Calculated properties

With DFT-r2SCAN, we obtain for zinc blende indium monophosphide an average volume per atom of 25.8 Å³/atom. Experimentally, it has a volume of 25.41 Å³/atom (diffraction). With DFT-r2SCAN, we obtain for trigonal SrMg2N2 (P-3m1) a net spin moment of 0.00 Bohr magnetons per atom. With r2SCAN+rVV10, we obtain for (NO)(BrF4) (I4cm) a net spin moment of 0.00 Bohr magnetons per atom. Calculations on tetragonal TiCr2Ni9 (P4/mmm) with DFT-PBEsol yield a maximum local magnetic moment of 1.99 μ_B, a J_s of 0.39 T, a Fermi-level spin polarization magnitude of 90 % and an energy by which FM order is favored over the best competing order of 9 meV per magnetic atom. Calculations on trigonal Ca2Mg(CO3)3 (P31c) with DFT-r2SCAN yield a mass density of 2.80 g cm⁻³, an energy relative to the most stable decomposition products of 12 meV per atom and an atomization energy per atom of 5.97 eV per atom. With DFT-r2SCAN, we obtain for cubic Fe4AlSn (F-43m) a net spin moment of 1.75 Bohr magnetons per atom. Calculations on agmantinite (Ag2MnSnS4) with DFT-HSE06 yield a ΔE_f of -0.56 eV per atom. With DFT-r2SCAN, we obtain for the (010) orthorhombic AgMg2AlSe4 surface (Pmn21) a surface energy per unit area of 0.44 J m⁻². With DFT-r2SCAN, we obtain for Sc2Fe (I4/mmm) a bulk modulus K of 70 GPa. Calculations on trigonal HfZrN (P3m1) (non-spin-polarized) with DFT-r2SCAN yield a ΔE_f of -1.35 eV per atom. With r2SCAN, harmonic, we obtain for cubic ScZrFe4 (F-43m) a r2SCAN frequency of the lowest optical mode at Γ (negative values denote imaginary frequencies) of 175 cm^-1, a highest Γ-point phonon frequency without LO-TO splitting (r2SCAN) of 323 cm^-1, a lowest cell-doubling phonon frequency (r2SCAN, negative if imaginary) of 122 cm^-1, a largest-magnitude imaginary frequency in the r2SCAN phonon spectrum (shown as negative, 0 if none) of 0 cm^-1, a max. phonon freq. (r2SCAN) of 323 cm^-1 and a mean vibrational frequency from the r²SCAN functional of 206 cm^-1. With r2SCAN+rVV10, we obtain for C4N4S3 (Pbcn) an average volume per atom of 15.4 Å³/atom. Experimentally, C4N4S3 (Pbcn) has a volume of 16.31 Å³/atom (293 K, diffraction). With DFT-HSE06, we obtain for tetragonal Cd2OS (I-42d) a ΔE_f of -0.86 eV per atom. Calculations on ZrTiZnN (Cmcm) with r2SCAN+DMFT at 600 K with a fixed double counting yield a magnetic-ion contribution to the states at the poorer edge of the DMFT gap (0 if there is no gap or a wide band sets it) of 0.00 %. With DFT-r2SCAN, we obtain for tetragonal zinc(II) sulfate (ZnSO4) (I-4) a mean linear thermal expansion coefficient at 300 K within the full quasi-harmonic approximation (r2SCAN) of 8.3 10⁻⁶/K, a fraction of the positive contribution to thermal expansion canceled by modes with negative Grüneisen parameters at 300 K (r2SCAN) of 19 %, a minimum principal CTE α_min at 300 K (r2SCAN) of -22.3 10⁻⁶/K and a largest principal value of the r²SCAN thermal expansion tensor at 300 K of 23.8 10⁻⁶/K. Calculations on trigonal Th3SiBi2 (P-3m1) with DFT-PBEsol yield a ΔE_f of -0.64 eV per atom. With r2SCAN+rVV10, we obtain for tetragonal LiUO2(PO4)·4H2O (P4/n) a ΔE_f of -1.86 eV per atom. Calculations on the (301) orthorhombic Y2SeS2 surface (Pnma) with r2SCAN+rVV10 yield a surface energy per unit area of 0.86 J m⁻². Calculations on HfFeAl5 (P4/mmm) with DFT-r2SCAN yield an average volume per atom of 16.0 Å³/atom. With DFT-r2SCAN, we obtain for orthorhombic Ti2Pd2Cu (Cmcm) (remark: the magnetic order is undecided) a maximum local magnetic moment of 0.08 μ_B, a J_s of 0.03 T, a Fermi-level spin polarization magnitude of 29 % and an energy by which FM order is favored over the best competing order of 0.0 meV per magnetic atom. Calculations on orthorhombic Ti6Fe5Rh (Cmmm) with the RPA on formation and cohesion (on r2SCAN's orbitals) yield a RPA atomization energy per atom of 4.84 eV per atom. Calculations on tetragonal GaTiTaO6 (P42nm) with DFT-r2SCAN yield a computed electronic band gap of 2.32 eV. With r2SCAN+DMFT at 600 K with a fixed double counting, paramagnetic, we obtain for hexagonal Ti4SnSb (P-6m2) (double counting: fixed, bands: r2scan, kelvin: 600) a computed paramagnetic-phase band gap from dynamical mean-field theory of 0.0 eV, a correlation-induced mass enhancement calculated with DMFT of 1.32, a local magnetic moment at long times in dynamical mean-field theory of 0.28 μ_B and a DMFT local moment μ_loc (instantaneous) of 1.661 μ_B. With DFT-r2SCAN, we obtain for the (11-1) surface of FeSiB (C2/m) a surface energy per unit area of 1.80 J m⁻². Calculations on the (011) orthorhombic ZrVMo surface (Imma) with DFT-r2SCAN yield a surface energy per unit area of 2.52 J m⁻². Calculations on the (103) tetragonal In2BiSe surface (I41/amd) with r2SCAN+rVV10 yield a surface energy per unit area of 0.54 J m⁻². With DFT-r2SCAN, we obtain for tetragonal CeRh2B2C (I4/mmm) a maximum local magnetic moment of 0.55 μ_B, a J_s of 0.00 T, a Fermi-level spin polarization magnitude of 0.00 % and an energy by which FM order is favored over the best competing order of -12 meV per magnetic atom. With DFT-r2SCAN, we obtain for tetragonal Ba4Sc3O10 (I4/mmm) (remark: the magnetic order is undecided) a net spin moment of 0.18 Bohr magnetons per atom. Calculations on monoclinic CaV3O6 (C2) with r2SCAN+U yield a mass density of 4.46 g cm⁻³ and an energy relative to the most stable decomposition products of 38 meV per atom. With r2SCAN+rVV10, we obtain for orthorhombic AgZn3GaS5 (C2221) a net spin moment of 0.00 Bohr magnetons per atom. With DFT-HSE06, we obtain for Fe2AuGaTe4 (I-42m) a computed minimum direct energy gap of 1.73 eV. With DFT-HSE06, we obtain for B1 baria a computed minimum direct energy gap of 3.32 eV. As measured, it has a smallest direct gap of 3.98 eV (NaCl type, single crystal, 2 K, direct gap at X point).